Calculated properties

Task: estimate the DFT-r2SCAN result for Mg2GePbP4 (space group I-4).
Answer: stiffness matrix element C44 41.65 GPa, ν_VRH 0.294, isotropic aggregate VP 5.128 km s⁻¹, polycrystalline transverse sound velocity 2.768 km s⁻¹ and θD from the mean sound velocity 318.3 K

Q: What does DFT (LDA) give for the (10-10) surface of Y2Pt4InGa (space group P-3m1) (11.5 Å film)?
A: The calculated VBM–CBM gap is 0.00 eV.

Task: estimate the MACE-MPA-0 (machine-learned potential) result for a neutral S vacancy in Mn2GeS4 (space group Fd-3m) (28-atom cell, from the pure elements).
Answer: formation energy 1.11 eV

Task: estimate the DFT-HSE06 result for substitutional ruthenium on the iridium site (Ru_Ir) (5-fold site) in Ir₅Ge₇ (space group I4mm, #107) (sublattice concentration 1/15).
Answer: substitution energy E_sub 0.33 eV

Task: estimate the DFT-PBEsol result for Ba₄SbBiO (space group I4mm, #107).
Answer: θD from the mean sound velocity 180.5 K

Q: What does r2SCAN+SOC give for substitutional zinc on the silicon site (Zn_Si) in Ir₂Si (space group Pnma, #62) (sublattice concentration 1/8) (remark: doubtful: it includes the strain energy of another functional's geometry)?
A: The substitution energy E_sub is 1.31 eV.

Task: estimate the PET-MAD-S 1.6 (machine-learned potential) result for NbVMo3 (space group Cmcm).
Answer: bulk modulus B 167 GPa

Q: What does DFT-r2SCAN give for a (001)-oriented surface of TlPO₃ (thallium metaphosphate) (space group P2₁/c, #14) (film thickness 12.1 Å)?
A: The E_vac − E_VBM is 6.97 eV.

Task: estimate the DFT-HSE06 result for a (100) film of MoV₂Nb₈ (thickness ≈ 8 Å, indices referred to the ordered cell, Ta substituted for the outermost V).
Answer: electron work function 3.79 eV

Q: What does HSE06+D3(BJ) give for Bi substituting for Sn (site 5 of 5) in CdSn7O8 (space group Amm2) (7.14% Bi)?
A: The calculated highest occupied to lowest unoccupied eigenvalue gap is 0.000 eV.

Task: estimate the r2SCAN+rVV10 result for the neutral calcium vacancy (V_Ca) in CaLiCl₃ (space group R3c, #161) (40-site supercell, all Δμ = 0 relative to the elemental phases).
Answer: formation energy 10.79 eV

Q: What does DFT-HSE06 give for the Zr₂O (001) surface (space group P4₂/mnm, #136) (film thickness 8.1 Å)?
A: The mean density of states in a window of roughly ±0.2 eV centred on EF is 0.682 states/eV per atom.

Q: What does DFT-HSE06 give for the RhMgRbCl₆ (11-20) surface (space group P312, #149) (film thickness 12.5 Å)?
A: The calculated VBM–CBM gap is 2.61 eV.

Task: estimate the DFT-r2SCAN result for the Sn₂PdPt₃La₂ (11-20) surface (space group P3m1, #156) (film thickness 4.6 Å).
Answer: mean density of states in a window of roughly ±0.2 eV centred on EF 0.570 states/eV per atom

Q: What does DFT-HSE06 give for the Co₂Sc₅ (001) surface (space group C2/c, #15) (film thickness 6.3 Å)?
A: The mean density of states in a window of roughly ±0.2 eV centred on EF is 0.728 states/eV per atom.

Task: estimate the DFT (LDA) result for the SnLa₂Se₅ (100) surface (space group Pbam, #55) (film thickness 12.1 Å) (remark: doubtful).
Answer: electron work function 5.53 eV

Q: What does r2SCAN+rVV10 give for the neutral chlorine vacancy (V_Cl) (next to 1 Ag) in AuAgFr₂Cl₆ (space group I4/mmm, #139) (30 atoms per supercell) (remark: doubtful)?
A: The net spin magnetization integrated over the cell is 0.096 μB and the maximum atom-resolved spin moment is 0.044 μB.

Task: estimate the SCAN+rVV10 result for the CrZrB (001) surface (space group P4/nmm, #129) (film thickness 20.1 Å).
Answer: mean density of states in a window of roughly ±0.2 eV centred on EF 0.563 states/eV per atom

Task: estimate the DFT-HSE06 result for substitutional bismuth on the sulfur site (Bi_S) (next to 4 Cd) in ordered Cd₀.₅Hg₀.₅S (space group P3m1, #156) (sublattice concentration 1/16) (remark: doubtful: the moment doesn't fit the electron count, so bands are partly filled on this k-mesh).
Answer: calculated highest occupied to lowest unoccupied eigenvalue gap 0.000 eV, net spin magnetization integrated over the cell 1.5 μB and maximum atom-resolved spin moment 0.428 μB

Task: estimate the HSE06+D3 result for a sheet of CdBr₂ (cadmium bromide) (space group P6₃mc, #186) (N = 4 layers).
Answer: calculated minimum direct energy gap 4.195 eV
Experiment gives bulk CdBr2 (R-3m) a band gap of 4.5 eV.

Q: What does PET-OMat-S (machine-learned potential) give for substitutional bismuth on the antimony site (Bi_Sb) in Y₄SiSb₂ (space group I-42d, #122) (sublattice concentration 1/8)?
A: The substitution energy E_sub is 0.65 eV.

Q: What does DFT-r2SCAN give for substitutional rhenium on the ruthenium site (Re_Ru) in RuNa₄H₆ (space group R-3c, #167) (sublattice concentration 1/4)?
A: The lattice parameter along the a axis is 9.074 Å, the lattice constant c is 11.34 Å, the ⟨d⟩ from the doped site to its 6 NNs is 1.796 Å and the lattice volume change on a per-atom basis is 1.362 %.

Q: What does r2SCAN+rVV10 give for the (010) surface of Fe4Co (space group Fmmm) (7.9 Å film)?
A: The mean density of states in a window of roughly ±0.2 eV centred on EF is 0.722 states/eV per atom, the spin polarization around the Fermi energy is -61.83 % and the maximum atom-resolved spin moment is 3.024 μB.

Q: What does HSE12 give for the (10-10) surface of Ta2RuFe3 (space group P63/mmc) (4.1 Å film)?
A: The mean density of states in a window of roughly ±0.2 eV centred on EF is 0.340 states/eV per atom, the spin polarization around the Fermi energy is 28.55 % and the maximum atom-resolved spin moment is 3.443 μB.

Task: estimate the DFT (LDA) result for a (10-10) film of CuNiSr₂ (thickness ≈ 7 Å, indices referred to the ordered cell, Ag substituted for the outermost Cu).
Answer: calculated VBM–CBM gap 0.00 eV

Task: estimate the DFT-r2SCAN result for AuAgBa₂As₂ (space group P-6m2, #187).
Answer: lattice parameter along the a axis 4.599 Å, lattice constant c 9.071 Å, density 7.290 g/cm³, mean NN distance 2.933 Å and separation of the closest pair of atoms 2.655 Å

Task: estimate the DFT-r2SCAN result for a (110)-oriented surface of TiSe (titanium monoselenide) (space group Pnma, #62) (film thickness 9.0 Å).
Answer: mean NN distance 2.512 Å, slab thickness between the outermost nuclei 9.160 Å and separation of the closest pair of atoms 2.440 Å

Q: What does DFT-HSE06 give for ZnP₂ (zinc diphosphide) (space group Pna2₁, #33)?
A: The calculated VBM–CBM gap is 2.20 eV.
Experiment gives ZnP2 (P41212) a band gap of 2.14 eV (300 K, indirect absorption edge).

Task: estimate the PET-MAD-S 1.6 (machine-learned potential) result for a neutral interstitial lithium atom (Liᵢ) in Cd₅Mg₃S₆Se₂ (space group Cm, #8) (32-site supercell, all Δμ = 0 relative to the elemental phases).
Answer: formation energy -0.62 eV

Task: estimate the DFT-r2SCAN result for In₂PdRhLa (space group P4/nmm, #129).
Answer: lattice parameter along the a axis 4.594 Å, lattice constant c 10.65 Å, density 8.538 g/cm³, mean NN distance 2.779 Å and separation of the closest pair of atoms 2.608 Å

Q: What does TM give for CuCoY₄S₂ (space group Pm, #6)?
A: The calculated VBM–CBM gap is 0.00 eV.

Q: What does DFT-PBEsol give for GaIn₃As₂Sb₂ (space group Fmm2, #42) (remark: doubtful)?
A: The density is 5.622 g/cm³.